Calculated properties

formula	symmetry	system	method	remark	result	experiment
orthorhombic HfSnO<sub>4</sub>	Cmmm	-	HISS	-	computed E<sub>gap</sub> 5.1 eV	-
chalcopyrite lithium indium sulfide	-	-	r²SCAN	-	atomic volume 23 Å³ per atom	LiInS2 (Pna21): volume 22.43 Å³/atom (diffraction)
tetragonal zinc aluminum selenide (ZnAl<sub>2</sub>Se<sub>4</sub>)	I-42m	-	GGA-PBEsol	without LO-TO splitting	maximum zone-center phonon frequency (no LO-TO splitting) 403 cm⁻¹	-
β-silver(I) selenide	-	-	GGA-PBEsol	without LO-TO splitting	maximum zone-center phonon frequency (no LO-TO splitting) 186 cm⁻¹	-
rhombohedral Pb<sub>2</sub>CdSnTe<sub>4</sub>	R3m	ε_[0001] = +2%, uniaxial	DFT-LDA	without LO-TO splitting	maximum zone-center phonon frequency (no LO-TO splitting) 131 cm⁻¹	-
La2Ir2Ag	Immm	on the lattice of La2Ir2Cu	HSE	-	computed E<sub>gap</sub> 0.0 eV	-
orthorhombic InAuSb<sub>2</sub>	Pmm2	-	r²SCAN	doubtful: the cells may differ in a second way, such as a distortion that only some of them made, so their differences needn't come from the stated change	average DOS within approximately ±0.2 eV of the Fermi level 0.384 states/eV per atom; Fermi-surface average of v<sub>F</sub> 10.15 10⁵ m/s	-
orthorhombic Lu<sub>2</sub>CuO<sub>4</sub>	Cmce	in the unit cell of La<sub>2</sub>CuO<sub>4</sub>	HSE	-	average DOS within approximately ±0.4 eV of the Fermi level 0.141 states/eV per atom	-